Computed values

With HSE06, we obtain for Li2GaScO4 (P2/m) an average volume per atom of 9.5 Å³/atom. With PBEsol, we obtain for MgWRh2 (P4/mmm) ((100) plane strained biaxially by +1.5%) an average volume per atom of 14.9 Å³/atom. With r²SCAN0, we obtain for CsAgS (P4/nmm) an average volume per atom of 27.9 Å³/atom. Experimentally, Ag3PO4 (P-43n) has a volume of 13.68 Å³/atom (diffraction). Calculations on Ag3PO4 (I-42m) with PBEsol yield an average volume per atom of 14.0 Å³/atom. Experimentally, unstrained Mg2SiO4 (Pnma) has a volume of 10.34 Å³/atom (diffraction). Calculations on Mg2SiO4 (P-3m1) ((0001) plane strained biaxially by +0.5%) with r²SCAN yield an average volume per atom of 10.5 Å³/atom. As measured, unstrained ZnS (10-layer polytype, P63mc) has a volume of 19.76 Å³/atom (diffraction). Calculations on 10H-ZnS (P63mc) ((0001) plane strained biaxially by -0.8%) with r²SCAN yield an average volume per atom of 19.4 Å³/atom. Calculations on Cs3RbNi2O4 (Amm2) with BEEF-vdW yield an average volume per atom of 27.5 Å³/atom. With r²SCAN, we obtain for NaAgF6 (R-3m) (at 1.5 GPa) an average volume per atom of 12.6 Å³/atom. In experiments on unstrained Ca3AuN (Pm-3m), the volume is 22.42 Å³/atom (diffraction). With r²SCAN+SOC, we obtain for Ca3AuN (Pm-3m) (uniaxially strained by -2.4% along [001]) an average volume per atom of 21.7 Å³/atom. Calculations on TaW2B6 (R-3m) with mBEEF yield an average volume per atom of 8.8 Å³/atom. Calculations on Rh5Zn (P4/mmm) ((001) plane strained biaxially by +0.8%) with r²SCAN yield an average volume per atom of 13.7 Å³/atom. Measurements on unstrained HfB2 (P6/mmm) find a volume of 9.90 Å³/atom (diffraction). Calculations on hexagonal HfB2 (uniaxially strained by -3% along [11-20]) with r²SCAN yield an average volume per atom of 9.7 Å³/atom.